Task: estimate the r2SCAN+D4 result for BiCl2 (Ccce).
Answer: mass density 5.32 g/cm^3 and energy relative to the most stable decomposition products 63 meV atom⁻¹

Task: estimate the r2SCAN meta-GGA result for cubic BaSnO3.
Answer: ε_elec from r2SCAN 4.32
As measured, BaSnO3 (Pm-3m) has an electronic permittivity of 4.3 (cubic perovskite, single crystal, 300 K, spectroscopic ellipsometry).

Task: estimate the DFT (PBEsol) result for K3MgGa8 (I-4m2).
Answer: mass density 3.88 g/cm^3 and density of states at the Fermi energy 0.33 per eV per atom

Q: What does r2SCAN meta-GGA give for Y2Ti3MoO12 (P-1)?
A: The mass density is 4.89 g/cm^3, the energy relative to the most stable decomposition products is 0 meV atom⁻¹ and the E_coh per atom is 6.73 eV/atom.

Q: What does DFT (PBEsol) give for PrPt4B (P6/mmm)?
A: The signed spin polarisation of the current (majority +, minority −) is 0.0 % and the difference between the maximum and minimum plasma frequencies is 2.72 eV.

Task: estimate the r2SCAN meta-GGA result for NaIrO3 (Pm-3m).
Answer: calculated bandgap 0.0 eV

Task: estimate the r2SCAN+rVV10 result for PbBiTe4 (P-3m1).
Answer: average volume per atom 34 Å³/atom

Q: What does vdW-DF3-opt2 give for Cs2NaGaP2 (Ibam)?
A: The average volume per atom is 29 Å³/atom.

Task: estimate the r2SCAN meta-GGA result for Ge3TeI2Br2 (C2).
Answer: average volume per atom 33 Å³/atom

Q: What does r2SCAN meta-GGA give for K2Al2Sb2O7 (P-3m1)?
A: The DOS effective mass of electrons m_de is 1.15 m_0, the m*_e along the lightest axis is 0.60 m_0, the maximum directional electron effective mass is 1.15 m_0, the energy separation to the next conduction band at the CBM is 1.67 eV, the valence-band DOS effective mass is 7.12 m_0 and the m_h* along the lightest direction is 1.45 m_0.

Q: What does r2SCAN+rVV10 give for NaSr2IO6 (R-3)?
A: The enthalpy of formation is -2.1 eV/atom.

Q: What does r2SCAN+rVV10 give for TaPt3 (P21/m)?
A: The enthalpy of formation is -0.8 eV/atom.

Q: What does HSE06, on the structure from r2SCAN+rVV10 give for HgCdSiTe4 (I-4)?
A: The HSE06 electronic dielectric constant is 8.09.

Q: What does r2SCAN meta-GGA give for ordered Sr1.25Ca0.75Si (Pm)?
A: The highest hole effective mass in any crystal direction is 7.01 m_0, the VB1–VB2 splitting at the VBM is 0.02 eV, the minimum energy separation to the next conduction band for states near the CBM is 0.69 eV, the closest approach in energy of the top valence band to the next lower band around the VBM is 0.02 eV and the averaged effective mass of the heavier carrier type (electron or hole) is 0.93 m_0.

Task: estimate the HSE06 hybrid DFT result for HgIBr (Cmc21).
Answer: calculated E_g^dir 3.12 eV
As measured, HgIBr (alloy, Cmc21) has a band gap of 2.7 eV (approximate absorption edge from UV-vis diffuse reflectance).

Task: estimate the r2SCAN meta-GGA result for LiBa4Sb3O12 (Im-3m).
Answer: Tr(κ_L)/3 of the isotopically pure material at 300 K (BTE, r2SCAN functional) 2.30 W/(m K) and four-phonon scattering rate of heat-carrying phonons normalized to their total rate at 300 K (Boltzmann equation, r2SCAN functional) 18 %

Task: estimate the time-dependent r2SCAN result for 2H-SiC (P63mc).
Answer: main EELS peak energy (TDDFT) 22.6 eV

Task: estimate the r2SCAN+rVV10 result for Cs2PtTe2 (Immm).
Answer: wavenumber of the softest optical phonon 33 cm⁻¹ and highest Γ-point phonon frequency including LO–TO splitting 184 cm⁻¹

Task: estimate the r2SCAN meta-GGA result for LiCdSn4 (P4/mmm).
Answer: total magnetic moment per atom 0.0 μB per atom

Q: What does r2SCAN meta-GGA give for SrCaAs2 (P-62m)?
A: The ε_elec from r2SCAN is 7.70.

Task: estimate the anisotropic Eliashberg theory in PBEsol, with spin-orbit coupling result for Tc2OsC (P-6m2).
Answer: superconducting transition temperature from anisotropic Eliashberg theory including spin-orbit coupling 0.4 K

Task: estimate the r2SCAN meta-GGA result for K2NbO3(OH) (P2_1).
Answer: calculated E_g^dir 2.42 eV

Task: estimate the r2SCAN+rVV10 result for In3SCl (R3c).
Answer: total magnetic moment per atom 0.0 μB per atom

Q: What does r2SCAN+rVV10 give for Cs2SiTe4 (C2/m)?
A: The enthalpy of formation is -0.8 eV/atom.

Q: What does r2SCAN meta-GGA give for ScAlF6 (P312)?
A: The average volume per atom is 12 Å³/atom.

Q: What does r2SCAN meta-GGA give for ThIr3 (Pm-3m)?
A: The electrical resistivity due to phonon scattering at 300 K in the direction of highest conductivity, calculated with r²SCAN is 8.51 micro-ohm cm, the r2SCAN electrical resistivity anisotropy ratio (max/min) is 1, the phonon-limited resistivity at 77 K from the Ziman formula (r2SCAN) is 1.62 micro-ohm cm, the phonon-limited temperature coefficient of resistivity α (r2SCAN, 300 K) is 0.35 % per K, the r2SCAN Drude scattering time τ at 300 K is 12.9 fs and the ħω_p (r²SCAN) is 6.67 eV.

Task: estimate the r2SCAN meta-GGA result for CaTa2N4 (Pnma).
Answer: mass density 9.16 g/cm^3, energy relative to the most stable decomposition products -40 meV atom⁻¹ and E_coh per atom 6.71 eV/atom

Task: estimate the r2SCAN meta-GGA result for dolomite-type BaTi(BO3)2 (R-3).
Answer: dω/dP of the highest-frequency Γ-point mode 7.25 cm⁻¹ per GPa, −∂ln ω/∂ln V of the highest-frequency phonon at Γ 0.51, pressure-induced shift rate of the highest-frequency Raman peak 7.25 cm⁻¹ per GPa, minimum Grüneisen parameter of zone-center modes above 50 cm⁻¹ -2.51, bulk modulus B under hydrostatic conditions 86 GPa and ω_max(Γ) without LO-TO splitting 1233 cm⁻¹

Q: What does DFT (PBEsol) give for Th2CuSi3 (P-6m2)?
A: The phonon contribution to the resistivity at T = 300 K along the best-conducting axis is 11.11 micro-ohm cm, the ratio of the largest to the smallest principal resistivity is 3.62, the resistivity due to phonon scattering at 77 K, calculated with Ziman's formula is 1.91 micro-ohm cm, the relative temperature coefficient of the electron-phonon resistivity, d(ln ρ)/dT, at 300 K is 0.39 % per K, the Drude relaxation time at 300 K is 18.6 fs and the Drude plasma frequency ω_p from PBEsol is 4.24 eV.

Q: What does r2SCAN+D4 give for ZrCl4 (C2/m)?
A: The average volume per atom is 26 Å³/atom.
In the lab, ZrCl4 (P2/c) shows a volume of 27.82 Å³/atom (diffraction).

Task: estimate the r2SCAN, static, by perturbation theory result for Sr2SnSeS3 (Ama2).
Answer: powder d_eff in the static limit 12.05 pm/V and directional maximum of static d_SHG for like polarizations 19.18 pm/V

Task: estimate the Boltzmann equation in PET-MAD (on a structure that the potential relaxed and DFT didn't) result for SrZn2P2 (P-3m1) (temperature: 300, grain: 50).
Answer: average lattice thermal conductivity at 300 K from the Boltzmann transport equation with a machine-learned potential 9.10 W/(m K), largest principal value of the lattice thermal conductivity tensor at 300 K (machine learning interatomic potential, phonon BTE) 9.80 W/(m K), min. principal κ_L (300 K, BTE, MLIP) 7.60 W/(m K), κ_L anisotropy (max/min) at 300 K from the phonon BTE with an ML potential 1.30, orientation-averaged phonon thermal conductivity at 300 K excluding phonon-isotope scattering (BTE with MLIP force constants) 9.60 W/(m K) and average fractional linewidth Γ/ω at T = 300 K from the phonon BTE with an ML potential 1.9 %